formula	symmetry	method	result	experiment
Ni₃TeO₆	R3	SCAN	magnetic moment 0.20 μB per atom	-
sodium indium sulfide (NaIn₅S₈)	F4̄3m	PBEsol	calculated smallest direct gap 0.412 eV	NaIn5S8 (alloy, Fd-3m): band gap = 2.4 eV (optical gap)